At the LDA level, Rb4RhO4 (rubidium rhodium oxide) [C2/m, monoclinic] shows a V/N of 19.4 Å3/atom. According to r²SCAN, Pb2CdSnTe4 (lead cadmium tin telluride) [R3m, rhombohedral] (-1% uniaxial strain along [0001]) has a V/N of 32.3 Å3/atom. According to LDA, Sn2S3Te [P3m1, trigonal] has a V/N of 23.6 Å3/atom. According to PBEsol, Au2Sn [P4/nmm] has a V/N of 20.0 Å3/atom. At the Hartree-Fock+SOC level, SnSi3 (tin silicide) [Imm2, orthorhombic] shows a V/N of 24.2 Å3/atom. According to PET-OMat-S (machine-learned potential), SrPb2Bi [P4/mmm] (-0.8% biaxial strain in the (110) plane) has a V/N of 32.5 Å3/atom. At the PBEsol level, intermetallic V2MoCr [Cmmm, orthorhombic] shows a V/N of 13.0 Å3/atom. According to PET-OMat-S (machine-learned potential), Cu2HgSiSTe2Se [Cm, monoclinic] has a V/N of 25.1 Å3/atom. At the MACE-MPA-0 (machine-learned potential) level, Rb2MoCl4Br2 [I4/mmm, tetragonal] shows a V/N of 32.2 Å3/atom. At the PBEsol level, Cd2MgS3 (cadmium magnesium sulfide) [P63mc, hexagonal] shows a V/N of 24.0 Å3/atom. According to SevenNet-0 (machine-learned potential), intermetallic Sr2BaGa [P4mm, tetragonal] has a V/N of 43.5 Å3/atom. According to PBEsol, TiMoGe (titanium molybdenum germanide) [Pmm2, orthorhombic] has a V/N of 15.3 Å3/atom. According to rVV10, Ga4SiGe3Te4 [Cm, monoclinic] has a V/N of 28.7 Å3/atom. According to PBEsol, In2GaAlP4 (indium gallium aluminum phosphide) [Pm, monoclinic] (-2% uniaxial strain along [010]) has a V/N of 22.5 Å3/atom. Experimentally, GeTe (Fm-3m) has a volume of 27.27 Å³/atom (diffraction). According to SCAN, cubic GeTe [Fm-3m, cubic] has a V/N of 26.0 Å3/atom. According to r2SCAN+rVV10, RaPbSeO6 [P312, trigonal] has a V/N of 16.0 Å3/atom. At the rev-vdW-DF2 level, SiAsS [P-1, triclinic] (+1.2% uniaxial strain along [100]) (remark: doubtful: it relaxed to a cell whose proportions differ from the given one's by over 8%) shows a V/N of 23.2 Å3/atom. Measurements on PdAs2 (Pa-3) find a volume of 17.87 Å³/atom (diffraction). At the r²SCAN level, PdAs2 (palladium arsenide) [C2/c, monoclinic] shows a V/N of 19.9 Å3/atom. At the SevenNet-l3i5 (machine-learned potential) level, Hf4C3N [Pm-3m, cubic] shows a V/N of 12.3 Å3/atom. At the optB86b-vdW level, intermetallic HfAuCuZn [F-43m, cubic] shows a V/N of 16.1 Å3/atom. At the PBEsol+D3(BJ) level, MgCdZnTe2Se [C2, monoclinic] shows a V/N of 28.4 Å3/atom. At the r2SCAN+D3(BJ) level, Cd2Mg2SSe3 [P3m1, trigonal] shows a V/N of 26.2 Å3/atom. According to rev-vdW-DF2, CdPtSn2O6 [Cmmm] (at 3 GPa) has a V/N of 12.7 Å3/atom. At the r²SCAN level, GaAl3AsSb3 [Amm2, orthorhombic] (at 2 GPa) shows a V/N of 26.8 Å3/atom. According to r²SCAN, Ta6As5P [P-62m, hexagonal] has a V/N of 17.1 Å3/atom. According to MS0, Fe2PtPd [Cmmm] has a V/N of 13.5 Å3/atom. In experiments on TiF3 (R-3c), the volume is 14.53 Å³/atom (diffraction). At the optB88-vdW level, ReO3-type TiF3 shows a V/N of 15.0 Å3/atom. According to rVV10, ReVS3Te [P3m1, trigonal] has a V/N of 20.3 Å3/atom. At the SevenNet-l3i5 (machine-learned potential) level, intermetallic HfNiPtPd [Pmmm, orthorhombic] shows a V/N of 15.3 Å3/atom. At the PBEsol+U level, Lu2B (lutetium boride) [Fm-3m, cubic] shows a V/N of 19.5 Å3/atom. According to PET-OMAD-S (machine-learned potential), HfZrTiN3 (hafnium zirconium titanium nitride) [P-3m1, trigonal] has a V/N of 10.8 Å3/atom. At the r²SCAN level, PbHg2MgTe4 [I-4] shows a V/N of 38.0 Å3/atom.